DFT results

Q: What does DFT-PBEsol give for Ge2SiN4 [P21/m] (under biaxial strain of +2.4% in the (001) plane, other dimensions fixed)?
A: The computed smallest direct gap is 2.698 eV.

Task: estimate the DFT-PBE result for Ta3GeS4O [P-6m2].
Answer: atomic volume 19.4 Å³ per atom

Measurements on unstrained MgO (Fm-3m) find a volume of 9.35 Å³/atom (300 K, diffraction).
Task: estimate the DFT-PBE result for rock-salt MgO (under biaxial strain of +3% in the (001) plane).
Answer: atomic volume 10.0 Å³ per atom

Q: What does DFT-PBEsol give for HfTaSi2 [P4/mmm]?
A: The formation energy is -0.33 eV per atom.

Task: estimate the SevenNet-0+D3(BJ) (machine-learned potential) result for NaYOS [Pmm2] (remark: without LO-TO splitting).
Answer: highest phonon wavenumber at q = 0 (without LO–TO splitting) 445 cm-1

Task: estimate the HSE06+D3(BJ) result for LiBiGe2O6 [P4/mmm] (at a pressure of 12 GPa).
Answer: computed bandgap energy 3.04 eV

Q: What does TASK give for InGa2P3 [P3m1] (at a pressure of 8 GPa)?
A: The electron effective mass is 0.33 m_0.

Q: What does PET-OMAD-S (machine-learned potential) give for PbSn4Se5 [I4/mmm] (ε_[100] = -1.2%, uniaxial)?
A: The atomic volume is 26.6 Å³ per atom.

Q: What does DFT-PBEsol give for Mg2CdFeO4 [P4/mmm] (at a pressure of 2.5 GPa)?
A: The computed bandgap energy is 0.00 eV.

Task: estimate the DFT-PBEsol result for langasite-type Sr3Al3Si2TaO14.
Answer: second-order elastic constant C33 204.9 GPa, second-order elastic constant C44 60.05 GPa, Hill-averaged Poisson ratio 0.284, polycrystalline longitudinal elastic wave velocity v_l 6.140 km/s, transverse elastic wave velocity in the polycrystal 3.373 km/s and θ_D from the mean sound velocity 480.2 K

Task: estimate the PET-OMat-S (machine-learned potential) result for Fe2Pt2PdNi [Cm].
Answer: lowest ω_opt(Γ) (< 0 if imaginary) 100.0 cm-1

Q: What does revTPSS give for KLaZr2O6 [I-42m]?
A: The electron effective mass is 2.86 m_0.

Q: What does DFT-PBEsol give for rock-salt HfB [Fm-3m]?
A: The atomic volume is 13.7 Å³ per atom.

Q: What does SCAN give for TaNbC2 [P4/mmm]?
A: The formation energy is -0.64 eV per atom.

Q: What does DFT-PBEsol give for Si2CGe [Pmm2] (remark: without LO-TO splitting)?
A: The highest phonon wavenumber at q = 0 (without LO–TO splitting) is 630 cm-1.

Task: estimate the DFT-PBEsol result for Pt2Ni2GeSi3 [Pm] (under biaxial strain of -0.8% in the (001) plane).
Answer: lattice constant a 5.341 Å, b lattice parameter 3.446 Å, unit-cell edge length c 5.899 Å, crystal density 10.16 g/cm^3, average nearest-neighbor distance ⟨d_NN⟩ 2.325 Å and shortest Ge nearest-neighbour distance 2.349 Å

Task: estimate the DFT-PBEsol result for AlLaFe2O6 [R3].
Answer: crystal density 5.754 g/cm^3, average nearest-neighbor distance ⟨d_NN⟩ 1.965 Å, lattice constant a 5.195 Å, unit-cell edge length c 13.84 Å and ⟨d⟩ from the La site to its 6 NNs 2.466 Å

Task: estimate the PBE+D3 result for Ag5CuSn2 [Pm] (-3.6% uniaxial strain along [001], other dimensions held).
Answer: density of states within about 0.2 eV of the Fermi energy 0.255 states/eV per atom

Q: What does DFT-PBE give for Mg2Cd [Cmcm]?
A: The lattice constant a is 3.256 Å, the b lattice parameter is 15.98 Å, the unit-cell edge length c is 5.036 Å, the crystal density is 4.082 g/cm^3, the average nearest-neighbor distance ⟨d_NN⟩ is 3.083 Å and the shortest Mg nearest-neighbour distance is 3.068 Å.

Task: estimate the DFT-PBE result for a sheet of ReSSe (remark: doubtful).
Answer: E_vac − E_F 4.31 eV

Task: estimate the r²SCAN+SOC result for tetragonal Ruddlesden-Popper Sr3Hf2O7.
Answer: m_h* (harmonic average over directions) 1.452 m_0

Experimentally, TiO2 (anatase, I41/amd) at ambient pressure has an electron mass of 1 m_e (smallest effective mass, slightly oxygen-deficient).
Q: What does DFT-PBEsol give for rutile TiO2 [P42/mnm] (at 3 GPa) (remark: doubtful)?
A: The electron effective mass is 0.81 m_0.

Q: What does PET-MAD-S 1.6+D3(BJ) (machine-learned potential) give for a sheet of MoWS4 (in-plane ε_xx = ε_yy = +3%) (remark: without LO-TO splitting)?
A: The highest phonon wavenumber at q = 0 (without LO–TO splitting) is 411 cm-1.

Task: estimate the PBE+D3(BJ) result for MoPBr [P-6m2] (at a pressure of 3 GPa).
Answer: atomic volume 17.2 Å³ per atom